At the r2SCAN+U level, monoclinic Eu$_2$MnB$_2$O$_6$ (C2/m) shows an atomic volume of 11.8 Å³/atom.

According to r2SCAN+rVV10, tetragonal NbSrP (P4/nmm) has a calculated energy band gap of 0.00 eV.

As measured, In0.5Ga0.5N (alloy, wurtzite, P63mc) has a band gap of 1.75 eV (film, 295 K, optical absorption). According to HSE, tetragonal GaInN$_2$ (I$\bar{4}$2d) has a calculated minimum direct energy gap of 1.50 eV and a calculated SOC-corrected band gap of 1.51 eV.

According to r²SCAN, Hf3Ti2Sn3 (P63/mcm) has a D(E$_F$) of 0.52 per eV per atom.